[LDA] Sc2Ag2Cu2InSn in P-4m2: density of electronic states g(E) within roughly 0.2 eV on either side of the Fermi level = 0.229 states/eV per atom
[HSE12] Cs2AgAuTe2 in P-6m2: average electron effective mass = 0.04 mₑ
[MACE-MPA-0 (machine-learned potential)] Sn4Ge2STe5 in P3m1 (remark: without LO-TO splitting): maximum zone-center phonon frequency (no LO-TO splitting) = 191 1/cm
[PBEsol] Mn2Ge in P63/mmc, -1% uniaxial strain along [0001]: avg. transverse strain εT = 0.091 %
[PBEsol] Cd2Pb3O8 in C2/m, cell parameters taken from Cd2Sn3O8: calculated minimum direct band gap = 0.363 eV
[GFN1-xTB (tight binding)] ZrS in P63mc: volume per atom = 24.1 Å³ per atom; vs experiment: ZrS (P4/nmm): volume 19.88 Å³/atom (diffraction)
[optB88-vdW] TaRu3 in Pm-3m: density of electronic states g(E) within roughly 0.2 eV on either side of the Fermi level = 1.146 states/eV per atom, mean Fermi speed = 4.788 10⁵ m/s, Hill shear modulus = 129.8 GPa, modulus of elasticity (Hill average) = 338.2 GPa, C11 = 397.9 GPa, C12 = 230.5 GPa
[r2SCAN] TiFeO3 in Pm-3m: density of electronic states g(E) within roughly 0.2 eV on either side of the Fermi level = 0.829 states/eV per atom, spin polarisation in the vicinity of the Fermi level = 58.42 %, maximum site-projected spin moment = 3.242 μ_B; vs experiment: TiFeO3 (R-3): ordered moment 4 μB (for Fe, approximate, neutron diffraction)
[HSE12] double perovskite Ba2ZnMoO6: calculated minimum direct band gap = 4.204 eV
[PBEsol] PuO in R-3m, +1.6% uniaxial strain along [1-100] (remark: doubtful): density of electronic states g(E) within roughly 0.4 eV on either side of the Fermi level = 1.700 states/eV per atom
[PBE0] Ba2LaRuO6 in R-3: magnetic moment = 0.30 Bohr magnetons per atom
[r2SCAN] Hf3Pt2PdAl3 in P-62m: mass density = 11.83 g/cc, mean NN distance = 2.666 Å, unit-cell parameter a = 7.132 Å, lattice parameter c = 3.547 Å, average Pd-site bond length (6 nearest neighbors) = 2.552 Å
[PBEsol] NaHS in P21/m, cell parameters taken from NaHSe: Hill shear modulus = 3.37 GPa, modulus of elasticity (Hill average) = 8.89 GPa, Poisson's ratio νH in the Hill approximation = 0.320, polycrystalline longitudinal elastic wave velocity vl = 2.773 km s⁻¹, transverse sound velocity vt of the polycrystalline aggregate = 1.428 km s⁻¹
[r2SCAN] BaAg2GeSSe3 in P1: calculated minimum direct band gap = 0.659 eV
[PBEsol] B5PAs3Sb in R3m, under biaxial strain of +1% in the (10-10) plane: volume per atom = 14.3 Å³ per atom
[SCAN+rVV10] CuCNSe in P63mc, cell parameters taken from CuCNS: strong-absorption onset (α = 10 μm⁻¹) = 3.249 eV, R(589 nm) = 19.48 %, refractive index n (λ = 589 nm) = 2.580, extinction coefficient κ (λ = 589 nm) = 0.002, refractive index n (λ = 193 nm) = 1.459, extinction coefficient κ (λ = 193 nm) = 0.961
[PBEsol] CdLi5 in P-62m: mass density = 2.230 g/cc, mean NN distance = 2.886 Å, unit-cell parameter a = 5.102 Å, lattice parameter c = 4.861 Å, average Li-site bond length (12 nearest neighbors) = 2.960 Å
[HSE06] Sc2Co2Ge3 in Cmcm: calculated band gap Eg = 0.00 eV
[r2SCAN] CoPdO3 in R3c: unit-cell parameter a = 5.024 Å, lattice parameter c = 13.56 Å, mass density = 7.171 g/cc, mean NN distance = 1.923 Å
[SCAN] CaP2GeO6 in R-3, on the lattice of CaB2GeO6 (remark: doubtful: the cells may be in different spin or electronic states, so their differences needn't come from the stated change): calculated band gap Eg = 3.72 eV
[PBEsol] AgAlSnTe4 in I-4: average electron effective mass = 0.31 mₑ
[PBEsol] Ta4CoCu3Al4 in Amm2, pressure: 20 GPa: volume per atom = 12.9 Å³ per atom
[r2SCAN+D3(BJ)] CdH2 in P42/mnm: calculated minimum direct band gap = 2.240 eV
[evGW0@r2SCAN] CsLiO8BrCl in R3m: strong-absorption onset (α = 10 μm⁻¹) = 9.249 eV, R(589 nm) = 4.490 %, refractive index n (λ = 589 nm) = 1.538, extinction coefficient κ (λ = 589 nm) = 0.000, refractive index n (λ = 193 nm) = 1.628, extinction coefficient κ (λ = 193 nm) = 0.000
[optB88-vdW] TiMo3SSe7 in Pm: calculated band gap Eg = 0.00 eV
[PET-OMAD-S (machine-learned potential)] Ca2PdCuP2 in P-6m2, +1% biaxial strain in the (0001) plane: energy difference ΔE with respect to the unstrained lattice = 2.572 meV per atom, mean in-plane stress (negative in compression) = 2.165 GPa
[r2SCAN+SOC] double perovskite Ba2ErNbO6: maximum site-projected spin moment = 2.840 μ_B, maximum absolute local orbital moment = 2.751 μ_B
[HSE06] In4Al3As4P3 in R3m, pressure: 6 GPa: calculated band gap Eg = 1.31 eV
[r2SCAN] Pt3Mn4 in R3, at 5 GPa (remark: not the ground state): density of electronic states g(E) within roughly 0.2 eV on either side of the Fermi level = 0.590 states/eV per atom, spin polarisation in the vicinity of the Fermi level = -39.60 %, maximum site-projected spin moment = 4.021 μ_B
[PBEsol] In4AlSb5 in Cm: formation energy per atom = -0.08 eV per atom
[HSEsol] Ba4IrS6 in R-3c: calculated band gap Eg = 0.00 eV
[vdW-DF2] LaCoPtSi2 in P4/nmm, cell parameters taken from LaIrPtSi2: magnetic moment = 0.11 Bohr magnetons per atom